With PET-OMat-S+D3(BJ) (machine-learned potential), we obtain for MgCdSn2P4 (magnesium cadmium tin phosphide) (I-4, No. 82) a bulk modulus B0 of 61 GPa.
Calculations on wurtzite InP (P63mc, No. 186) ([1-100] axis strained uniaxially by +1%) with GGA-PBEsol yield a volume per atom of 25.4 Å^3/atom. Experimentally, unstrained InP (F-43m) has a volume of 25.41 Å³/atom (diffraction).
Calculations on Ge4 S1 Se4 Sn1 (R3m, No. 160) ([1-100] axis strained uniaxially by +1.5%) with r²SCAN (remark: without LO-TO splitting) yield a maximum zone-center phonon frequency (no LO-TO splitting) of 254 1/cm.
Calculations on Nb4C3 (niobium carbide) (C2/m, No. 12) with r²SCAN yield an intrinsic resistivity at 300 K of 25.5 micro-ohm cm.
With mTASK, we obtain for AgCd2GaTe4 (silver cadmium gallium telluride) (I-42m, No. 121) a theoretical bandgap of 1.54 eV.
With optB88-vdW, we obtain for NbTe2 (niobium telluride) (P63/mmc, No. 194) (remark: without LO-TO splitting) a maximum zone-center phonon frequency (no LO-TO splitting) of 246 1/cm. In the lab, NbTe2 (monoclinic distorted 1T, C2/m) shows a highest zone-centre phonon of 254.1 cm⁻¹ (Raman spectroscopy).
Calculations on N2 Nb3 P2 Ta1 (Cm, No. 8) with HSE yield an E_f of -0.93 eV/atom.
With r²SCAN, we obtain for CaLa2Ga3 (P4/mmm) (remark: without LO-TO splitting) a maximum zone-center phonon frequency (no LO-TO splitting) of 181 1/cm.
With r²SCAN+D3(BJ)-ATM, we obtain for Cs3KAu2P2 (Pm) an electron effective mass of 0.40 m_0.
With GGA-PBEsol, we obtain for K3 Lu3 S5 Se1 (P31m, No. 157) a ⟨ε∞⟩ of 5.183, a directionally averaged long-wavelength refractive index of 2.277 and a birefringence Δn (ne − no) of -0.309.
With GGA-PBEsol, we obtain for As1 B1 Si2 (I-42d, No. 122) an E_f of -0.06 eV/atom.
With r²SCAN, we obtain for Cu1 F1 Te1 Zn1 (P4/nmm, No. 129) an E_f of -0.81 eV/atom.
With GGA-PBEsol, we obtain for Cd2 Pb1 Se2 Te2 Zn1 (Cm, No. 8) (remark: doubtful) a ⟨ε∞⟩ of 9.914 and a directionally averaged long-wavelength refractive index of 3.149.
With LDA, we obtain for Rb3AuI2 (rubidium gold iodide) (Immm, No. 71) a reciprocal of the direction-averaged inverse hole effective mass of 3.070 m_0, a modulus of rigidity (Hill average) of 6.10 GPa, a polycrystalline Young's modulus (Hill) of 16.05 GPa, a Voigt-Reuss-Hill Poisson ratio ν_VRH of 0.317 and a longitudinal wave speed cL in a polycrystal of 2.219 km s⁻¹.
With SevenNet-l3i5 (machine-learned potential), we obtain for Ba2PbO4 (barium lead oxide) (Pbam, No. 55) a lowest optical-branch frequency at the BZ center (negative for an imaginary mode) of 48.59 1/cm.
Calculations on V2SnPtS8 (P3m1) with HLE17 yield a theoretical bandgap of 0.00 eV.
Calculations on Li2MgH4 (lithium magnesium hydride) (I4/mmm, No. 139) with GGA-PBEsol yield a theoretical bandgap of 2.14 eV.
With GGA-PBEsol, we obtain for As4 Ge1 Hg2 Sn1 (I-4, No. 82) (remark: without LO-TO splitting) a maximum zone-center phonon frequency (no LO-TO splitting) of 246 1/cm.
With TASK, we obtain for Al5 As5 Bi2 In2 (R3m, No. 160) a theoretical bandgap of 0.79 eV.
Calculations on intermetallic Au3Ag (Fmmm, No. 69) with optB88-vdW yield a theoretical bandgap of 0.00 eV.
With mBEEF, we obtain for intermetallic Nb3Fe (Fm-3m, No. 225) (cell parameters taken from Nb3Ru) a magnetization M of 0.33 μB/atom.
Calculations on Rb2InBiI6 (rubidium indium bismuth iodide) (R-3, No. 148) with GGA-PBEsol (remark: doubtful) yield a low-frequency dielectric constant of 19.0.
Calculations on A-type Y2O3 (P-3m1, No. 164) with sX-LDA yield a theoretical bandgap of 5.51 eV. When Y2O3 (cubic, Ia-3) is measured, the band gap is 5.6 eV.
With GGA-PBEsol, we obtain for As3 B4 Ga1 P1 Sb1 (P1, No. 1) a ⟨ε∞⟩ of 11.49 and a directionally averaged long-wavelength refractive index of 3.390.